Simulation summary

Within r²SCAN, PdHfSc₂ in #123 is found to have an elastic Debye temperature of 284.6 K.

Within MACE-MPA-0 (machine-learned potential), Ru3RhPt2 in P3m1 is found to have a shear modulus (Hill average) of 65.39 GPa, a Young's modulus (Hill average) of 181.8 GPa, an elastic constant C11 of 525.4 GPa, an elastic constant C12 of 197.5 GPa, an elastic constant C13 of 160.1 GPa and an elastic constant C33 of 421.1 GPa.

ZnSe in #194 was studied in PBEsol, where its volume equals 18.5 Å³/atom. In the lab, ZnSe (F-43m) shows a volume of 22.55 Å³/atom (diffraction).

Within B3LYP, In2Al5GaTe4S4 in Cm (+3.6% biaxial strain in the (100) plane) is found to have a calculated band gap of 1.32 eV.

Within MACE-MPA-0 (machine-learned potential), GaIr₂YCa in #44 is found to have a lowest optical phonon at the zone centre (negative if imaginary) of 72.29 cm⁻¹.

Within HSE06, CsNaBr2 in P4/nmm is found to have a lattice constant a of 5.456 Å, a lattice constant c of 10.62 Å, a density of 3.318 g/cm³, a mean distance to the nearest neighbour of 3.013 Å, a shortest distance from Na to its first shell of neighbours of 2.795 Å and a longest distance from Na to its first shell of neighbours of 2.879 Å.

Within HSE06, rock-salt InP in #225 is found to have a bulk modulus of 87 GPa. Experiment gives it a bulk modulus of 130 GPa (NaCl, high-pressure phase, extrapolated to zero pressure, ADXD).

MgAsP in #21 was studied in HSE06+BSE, where its median energy of the optical transitions equals 4.212 eV.

Within mBEEF, CoSnBiSb in Pm is found to have a calculated band gap of 0.00 eV.

Within PBEsol, V₂O₅ in #62 is found to have an onset of strong absorption (10 per μm) of 2.427 eV and an extinction coefficient at 589 nm of 0.016.

GeSc₂S₂Te₂ in #44 (+1.5% uniaxial strain along [010]) was studied in PBE0, where its calculated band gap equals 0.76 eV.

Within r²SCAN, Hg₂Cd₃STe₄ in #160 (remark: without LO-TO splitting) is found to have a highest zone-center phonon of 245 cm-1.

Sc3Sb2Te in P63/mmc was studied in r²SCAN, where its density of states within about 0.4 eV of the Fermi level equals 0.418 states/eV per atom.

Within r²SCAN, NiPt₂Fe₃ in #12 is found to have a volume of 13.2 Å³/atom.

Within MEAM (force field), CoV₁₁ in #71 (remark: without LO-TO splitting) is found to have a highest zone-center phonon of 249 cm-1.

Sn₂ZrS₄Se₂ in #8 (+2.4% uniaxial strain along [010]) was studied in HSE06+D3, where its volume equals 25.0 Å³/atom.

C₁₀H₁₆N₂O₂ in #2 (at 1.5 GPa) was studied in HISS, where its calculated band gap equals 4.42 eV.

Cd₄SSe₂Te in #160 was studied in HSE06, where its calculated band gap equals 0.83 eV.

ordered Cd₀.₅Zn₀.₅ in #221 was studied in TM, where its density of states within about 0.2 eV of the Fermi level equals 0.371 states/eV per atom.

Within HSE06, WCu2Al in P4/mmm (remark: without LO-TO splitting) is found to have a highest zone-center phonon of 303 cm-1.

Within r2SCANh, SnMgPSb in #24 is found to have a calculated band gap of 1.25 eV.

Within MACE-MPA-0 (machine-learned potential), Ga₂Al₂ScN₅ in #119 (Imm2 order with 0% unlike pairs) is found to have a volume of 11.8 Å³/atom.

Within LDA, ZrSeTe in #12 is found to have a density of states within about 0.4 eV of the Fermi level of 0.217 states/eV per atom.

Within r²SCAN, NaGaS2 in I-42d (on the lattice of AgGaS2) is found to have an electron effective mass of 0.34 m_e.

Li₃PSe₄ in #31 (-1.6% biaxial strain in the (010) plane) was studied in HISS (remark: doubtful), where its electron effective mass equals 0.61 m_e.

Within PBEsol, β-berlinite (AlPO₄) is found to have a formation energy of -2.72 eV/atom. As measured, AlPO4 (phase not stated) has a formation enthalpy of -1733.8 kJ/mol, or -2.9949 eV/atom (single crystal, 298 K).

Al₂Ir₃Mn in #164 (spins 90° spiral) was studied in LDA, where its magnetic moment equals 0.00 μB/atom.

Within r²SCAN, NbSc₂B₆ in #191 (+5.4% shear strain between [11-20] and [1-100]) is found to have a density of states within about 0.2 eV of the Fermi level of 0.177 states/eV per atom, an energy relative to the unstrained cell of 23.32 meV/atom and a shear stress of 14.40 GPa.

Pb₃O₄ in #55 (-1% biaxial strain in the (001) plane) was studied in r2SCAN+rVV10, where its calculated smallest direct gap equals 1.799 eV.

Within r²SCAN, Hf₄C₂AsS in #187 (-1% uniaxial strain along [0001]) is found to have a mean transverse strain of 0.287 %.

CdAgCr₄Se₈ in #216 was studied in HSE06, where its calculated band gap equals 0.00 eV.

Within PBEsol, Cs₂HI in #127 (-0.5% biaxial strain in the (001) plane) is found to have a calculated band gap of 2.78 eV.